Compound; Space group; Functional; Computed E_gap [eV]; measured
inverse Heusler Mn2RuSn; F-43m; r2SCAN; 0.00; -
CsLiAlF5; P-6m2; r2SCAN; 6.76; -
cubic La3Cu3Sb4; I-43d; HSE06; 0.54; -
Ba3GeO5; I4/mcm; GW (G0W0 from r2SCAN); 5.20; -
monoclinic barium sulfate; P21/c; HSE06; 7.83; -
orthorhombic cesium lead chloride; Pnma; HSE06; 3.13; -
tetragonal Cs2AuScBr6; I4/mmm; HSE06; 2.81; -
orthorhombic CoReO4; Cmmm; r2SCAN+U+rVV10; 0.89; -
rhombohedral indium(III) selenide; R3m; GW (G0W0 from r2SCAN); 1.51; band gap 1.25 eV (alpha (3R), rhombohedral layered, 300 K, scanning tunnelling spectroscopy)
orthorhombic ordered ZrBr2.5Cl0.5; Amm2; HSE06; 0.91; -
orthorhombic CaAg2GeS4; Pmn21; DD-RSH-CAM with spin-orbit coupling; 3.22; -
rhombohedral ordered Na0.2Li0.8F; R-3m; HSE06; 9.99; -